Experimentally, Sr2MgWO6 (I4/m) has an optical gap of 3.6 eV (at room temperature, from the onset of optical absorption).
Task: estimate the DFT-HSE06 result for strontium magnesium tungstate (space group P21/c).
Answer: calculated min. direct gap 4.50 eV, calculated band gap in the presence of spin-orbit coupling 4.47 eV and calculated min. direct gap (incl. SOC) 4.47 eV

Task: estimate the DFT-HSE06 result for Ag2Mn3(P2O7)2 (space group P-1).
Answer: calculated min. direct gap 3.49 eV

Task: estimate the DFT-HSE06 result for Cs4CuAuAs2 (space group C2/m).
Answer: calculated min. direct gap 1.64 eV, calculated band gap in the presence of spin-orbit coupling 1.47 eV and calculated min. direct gap (incl. SOC) 1.60 eV

Q: What does DFT-HSE06 give for Fr3MoF8 (space group I-42m)?
A: The calculated min. direct gap is 3.82 eV.

Q: What does r²SCAN+rVV10 give for RbAsPo2 (space group R-3m)?
A: The calculated min. direct gap is 0.45 eV and the calculated band gap in the presence of spin-orbit coupling is 0.00 eV.

Q: What does r²SCAN+rVV10 give for CsAgHgS2 (space group Cmme)?
A: The calculated min. direct gap is 2.01 eV and the calculated band gap in the presence of spin-orbit coupling is 1.67 eV.

Q: What does DFT-HSE06 give for ferric phosphate (space group P-1)?
A: The calculated min. direct gap is 4.15 eV.

Task: estimate the r²SCAN+rVV10 result for K3Y2InS6 (space group C2/m).
Answer: calculated min. direct gap 2.62 eV

Task: estimate the DFT-HSE06 result for Na3SeF (space group Pm-3m).
Answer: calculated min. direct gap 3.45 eV and calculated band gap in the presence of spin-orbit coupling 3.24 eV

Task: estimate the DFT-HSE06 result for Rb2UPuO6 (space group Fm-3m).
Answer: calculated min. direct gap 3.22 eV

Task: estimate the DFT-HSE06 result for Mn3NbO8 (space group Cc).
Answer: calculated min. direct gap 2.35 eV

Task: estimate the DFT-HSE06 result for Ba3Al2As4 (space group C2/c).
Answer: calculated min. direct gap 1.62 eV and calculated band gap in the presence of spin-orbit coupling 1.59 eV

Task: estimate the DFT-HSE06 result for K2Cu3RuF12 (space group C2).
Answer: calculated min. direct gap 2.57 eV

Task: estimate the DFT-HSE06 result for GeWO4 (space group C2/c).
Answer: calculated min. direct gap 2.65 eV and calculated band gap in the presence of spin-orbit coupling 2.57 eV

Task: estimate the DFT-HSE06 result for ordered LaI1.5Cl1.5 (space group P-6).
Answer: calculated min. direct gap 3.85 eV, calculated band gap in the presence of spin-orbit coupling 3.55 eV and calculated min. direct gap (incl. SOC) 3.55 eV

Experimentally, In2S3 (β, I41/amd) has a band gap of 2.1 eV (indirect). Experimentally, In2S3 (β, tetragonal, spinel type, I41/amd) has a smallest direct gap of 2.03 eV.
Q: What does DFT-HSE06 give for indium(III) sulfide (space group I41md)?
A: The calculated min. direct gap is 2.88 eV and the calculated band gap in the presence of spin-orbit coupling is 2.87 eV.

Task: estimate the DFT-HSE06 result for TlAgTe (space group Pnma).
Answer: calculated min. direct gap 1.21 eV, calculated band gap in the presence of spin-orbit coupling 0.81 eV and calculated min. direct gap (incl. SOC) 0.93 eV

Q: What does DFT-HSE06 give for C20H16N2O (space group P-1)?
A: The calculated min. direct gap is 3.84 eV and the calculated band gap in the presence of spin-orbit coupling is 3.80 eV.

Q: What does DFT-HSE06 give for manganese uranate (space group Cmmm)?
A: The calculated min. direct gap is 2.01 eV and the calculated band gap in the presence of spin-orbit coupling is 1.80 eV.

Q: What does DFT-r2SCAN give for Bi3ReO8 (space group I213)?
A: The calculated min. direct gap is 3.08 eV and the calculated band gap in the presence of spin-orbit coupling is 3.04 eV.

Q: What does r²SCAN+rVV10 give for NaTl2AcBr6 (space group P21/c)?
A: The calculated min. direct gap is 4.16 eV and the calculated band gap in the presence of spin-orbit coupling is 3.75 eV.

Q: What does DFT-HSE06 give for K2CeNpN4 (space group P2/m)?
A: The calculated min. direct gap is 2.23 eV.

Task: estimate the DFT-HSE06 result for KTl2InBr6 (space group R-3).
Answer: calculated min. direct gap 3.85 eV, calculated band gap in the presence of spin-orbit coupling 3.66 eV and calculated min. direct gap (incl. SOC) 3.81 eV

Q: What does DFT-HSE06 give for Gd(NO3)(OH)2 (space group P21)?
A: The calculated min. direct gap is 5.60 eV.